{"compound": "CrAsTe", "space_group": "Pca2_1, #29", "method": "DFT-PBEsol", "cell volume per atom [Å³ per atom]": 20.7}
{"compound": "CuCo3Al2", "space_group": "P4/mmm, #123", "method": "DFT-PBEsol", "electronic DOS in a window of about ±0.4 eV centered on the Fermi energy [states/eV per atom]": 0.923, "spin polarisation near the Fermi level [%]": -29.26, "arithmetic mean of the Voigt and Reuss shear moduli [GPa]": 106.4, "Young's modulus (Voigt–Reuss–Hill average) [GPa]": 270.3, "C11 [GPa]": 274.8, "C12 [GPa]": 154.3}
{"compound": "Zr5CdPb3", "space_group": "P6_3/mcm, #193", "method": "HSE12s", "calculated band gap E_g [eV]": 0.00}
{"compound": "Ni3Pb2S2", "space_group": "R-3m, #166", "system": "neutral S vacancy, 28 atoms per supercell, pure elements as reference", "method": "MACE-MPA-0 (machine-learned potential)", "defect formation energy [eV]": 2.44}
{"compound": "CoSb2-type iridium pernitride (010) surface", "system": "4.9 Å thick film", "method": "DFT-r2SCAN", "surface energy γ [J/m^2]": 0.91}
{"compound": "PtPdSi", "space_group": "P4/nmm, #129", "system": "Ga on the Si site, on 1 of 8 sublattice sites", "method": "MS-B86bl", "ΔE_sub [eV]": -0.13}
{"compound": "TiVMo2N4 (11-20) surface", "space_group": "P-6m2, #187", "system": "4.2 Å thick film", "method": "DFT-r2SCAN", "electron work function [eV]": 3.78}
{"compound": "LaYO3", "space_group": "R-3", "system": "(10-11) surface, 9.8 Å film", "method": "DFT-HSE06", "calculated band gap E_g [eV]": 3.93}
{"compound": "RuPS", "space_group": "P21/c", "system": "(001) surface, 10.8 Å film", "method": "DFT-HSE06", "CBM depth below vacuum [eV]": 4.78}
{"compound": "Zr2WMoS8", "space_group": "Pmm2, #25", "system": "neutral F interstitial, 24-site supercell", "method": "rVV10", "remark": "doubtful: the cell, or its vacuum, may be too small for this result", "electronic DOS in a window of about ±0.4 eV centered on the Fermi energy [states/eV per atom]": 0.579}
{"compound": "NbPd8 (100) surface", "space_group": "I4/mmm, #139", "system": "12.4 Å thick film", "method": "DFT-HSE06", "electronic DOS in a window of about ±0.2 eV centered on the Fermi energy [states/eV per atom]": 0.454}
{"compound": "Ba2Bi5As", "space_group": "Cm, #8", "method": "DFT-r2SCAN", "ΔE_f [eV atom⁻¹]": -0.58}
{"compound": "NbIr3", "space_group": "R-3m", "method": "DFT (LDA)", "electronic DOS in a window of about ±0.4 eV centered on the Fermi energy [states/eV per atom]": 0.435}
{"compound": "InGaAs2 (11-20) surface", "space_group": "R-3m, #166", "system": "9.6 Å thick film", "method": "DFT (LDA)", "electronic DOS in a window of about ±0.2 eV centered on the Fermi energy [states/eV per atom]": 0.242}
{"compound": "Zn6S5Se", "space_group": "C222, #21", "system": "neutral Se interstitial, 24-site supercell", "method": "DFT-HSE06", "calculated widest gap in the density of states around E_F [eV]": 2.518, "calculated ε(lowest unoccupied) − ε(highest occupied) [eV]": 2.518}
{"compound": "strontium molybdate (SrMoO4)", "space_group": "Cmcm, #63", "method": "HSE12", "calculated band gap E_g [eV]": 6.13}
{"compound": "niobium diselenide (NbSe2)", "space_group": "P6_3/mmc, #194", "system": "Al on the Nb site (site 1 of 2), on 1 of 12 sublattice sites", "method": "r²SCAN+D3(BJ)", "electronic DOS in a window of about ±0.4 eV centered on the Fermi energy [states/eV per atom]": 0.581}
{"compound": "Ag2In2SiS6", "space_group": "Cc, #9", "system": "Ga on the Si site, on 1 of 4 sublattice sites", "method": "SG4", "remark": "doubtful: it includes the strain energy of another functional's geometry", "ΔE_sub [eV]": 1.37}
{"compound": "NbRu2RhAl2", "space_group": "P4mm, #99", "system": "Au on the Ru site (8-fold site), on 1 of 8 sublattice sites", "method": "DFT-HSE06", "remark": "doubtful", "ΔE_sub [eV]": 1.26}
{"compound": "Hf2ZrS3Se3", "space_group": "P31m, #157", "system": "free-standing 2D crystal, 3 monolayers", "method": "rVV10", "remark": "doubtful", "IP [eV]": 5.94}
{"compound": "Mg3SSe2", "space_group": "Cc, #9", "system": "Cl on the S site, on 1 of 6 sublattice sites", "method": "DFT-r2SCAN", "remark": "doubtful", "ΔE_sub [eV]": 1.80}
{"compound": "Rh2In5 (100) surface", "space_group": "C2/m, #12", "system": "13.2 Å thick film", "method": "DFT-r2SCAN", "electron work function [eV]": 4.40}
{"compound": "SrZnO2", "space_group": "P3121", "method": "HISS", "calculated minimum direct band gap [eV]": 4.676, "harmonic average of the effective mass of holes over crystal directions [m₀]": 2.390, "measured": "SrZnO2 (Pnma): band gap = 3.95 eV (nanostructure, optical absorption edge)"}
{"compound": "CdI2-type SiS2", "space_group": "P-3m1", "system": "Mo substituting for Si, 1 in 9", "method": "optB86b-vdW+SOC", "total magnetization of the cell [μ_B]": 1.999, "maximum site-projected spin moment [μ_B]": 1.378, "largest single-atom μ_orb (magnitude) [μ_B]": 0.017}
{"compound": "Ti5Ru4Rh (110) surface", "space_group": "P4/mmm, #123", "system": "8.6 Å thick film", "method": "DFT-PBEsol", "electron work function [eV]": 4.58}
{"compound": "LaY5As3P3", "space_group": "Cm, #8", "method": "PET-MAD-S 1.6 (machine-learned potential)", "polycrystalline shear wave velocity [km s⁻¹]": 3.293, "elastic-constant Debye temperature T_D [K]": 372.7}
{"compound": "MgWPd6", "space_group": "P4/mmm, #123", "system": "neutral Mg-on-W antisite defect, 32-site supercell", "method": "DFT-HSE06", "electronic DOS in a window of about ±0.4 eV centered on the Fermi energy [states/eV per atom]": 0.316}
{"compound": "K4PtP2", "space_group": "R-3m, #166", "system": "Sr on the K site (6-fold site), on 1 of 16 sublattice sites", "method": "DFT-HSE06", "remark": "doubtful: a missing or small moment may come from starting with too little spin, or none", "electronic DOS in a window of about ±0.4 eV centered on the Fermi energy [states/eV per atom]": 0.559}
{"compound": "CoNi2 (001) surface", "space_group": "Immm, #71", "system": "7.3 Å thick film", "method": "HISS", "remark": "doubtful: the cells may be in different spin or electronic states, so their differences needn't come from the stated change", "magnetization M [μB per atom]": 1.25}
{"compound": "D022 VPt3", "system": "Pd on the Pt site (site 1 of 2), on 1 of 24 sublattice sites", "method": "DFT-PBEsol", "ΔE_sub [eV]": 0.07}
{"compound": "Ta5Pd (110) surface", "space_group": "P4/mmm, #123", "system": "9.3 Å thick film", "method": "DFT-HSE06", "electronic DOS in a window of about ±0.2 eV centered on the Fermi energy [states/eV per atom]": 0.691}
{"compound": "ScZr4N5 (110) surface", "space_group": "I4/m, #87", "system": "15.2 Å thick film", "method": "DFT (LDA)", "electronic DOS in a window of about ±0.2 eV centered on the Fermi energy [states/eV per atom]": 0.307}